When IrAsTe [P213] is calculated with DFT-r2SCAN, the volume is 19.9 A^3/atom.
When hexagonal Pm2O3 is calculated with DFT-r2SCAN, the volume is 15.1 A^3/atom.
When MgMnTe2 [P-4m2] is calculated with r2SCAN+rVV10, the volume is 32.1 A^3/atom.
We ran r2SCAN+rVV10 on HfGeTe4 [Cmc21] and found that its volume is 29.7 A^3/atom. Experiment gives it a volume of 29.03 Å³/atom (290 K, diffraction).
We ran r2SCAN+U on BaY2CoO5 [Pnma] and found that its volume is 13.8 A^3/atom. Experiment gives it a volume of 13.78 Å³/atom (diffraction).
When Y2CS [R-3m] is calculated with DFT-r2SCAN, the volume is 19.1 A^3/atom.
We ran r2SCAN+rVV10 on Sc3AsTe3 [P21/m] and found that its volume is 26.6 A^3/atom.
We ran DFT-r2SCAN on Sc10In3Te3 [P-62m] and found that its volume is 23.2 A^3/atom.
When Na2CdSnS4 [I-4] is calculated with r2SCAN+rVV10, the volume is 25.9 A^3/atom.
When RbSbB2O6 [Cc] is calculated with DFT-r2SCAN, the volume is 12.8 A^3/atom. In the lab, it shows a volume of 12.67 Å³/atom (293 K, diffraction).
When K2AlF5 [P4/mmm] is calculated with DFT-r2SCAN, the volume is 16.1 A^3/atom. In the lab, it shows a volume of 16.45 Å³/atom (diffraction).
We ran DFT-r2SCAN on CaP6N12H4 [Cmce] and found that its volume is 10.3 A^3/atom.
When NdZnPO [R-3m] is calculated with DFT-r2SCAN, the volume is 17.8 A^3/atom.
We ran DFT-r2SCAN on ZnAl2Se2S2 [C2] and found that its volume is 22.5 A^3/atom.
We ran DFT-r2SCAN on 14H-SiC [P3m1] and found that its volume is 10.3 A^3/atom. As measured, it has a volume of 10.35 Å³/atom (diffraction).
We ran r2SCAN+U on SrCoP2O7 [P21/c] and found that its volume is 12.7 A^3/atom. Experiment gives SrCoP2O7 (P21/c) a volume of 12.65 Å³/atom (diffraction).
We ran DFT-r2SCAN on Cs3YF6 [I4/mmm] and found that its volume is 25.3 A^3/atom. Measurements on Cs3YF6 (I4/mmm) find a volume of 23.21 Å³/atom (diffraction).
When Sr4Ru4O11 [P1] is calculated with DFT-r2SCAN, the volume is 12.8 A^3/atom.
We ran r2SCAN+rVV10 on AsOF3 [P1] and found that its volume is 12.7 A^3/atom.
We ran DFT-r2SCAN on NaAlF4 [Cmcm] and found that its volume is 11.8 A^3/atom. As measured, it has a volume of 11.84 Å³/atom (diffraction).
We ran r2SCAN+rVV10 on CoInTiS3 [P21/m] and found that its volume is 19.8 A^3/atom.
When Hf2N2Se [P63/mmc] is calculated with DFT-r2SCAN, the volume is 14.9 A^3/atom.
When NiAsSe [P213] is calculated with DFT-r2SCAN, the volume is 16.6 A^3/atom. In the lab, it shows a volume of 16.66 Å³/atom (diffraction).
When HfZrTiPd4As4 [Pm] is calculated with DFT-r2SCAN, the volume is 17.6 A^3/atom.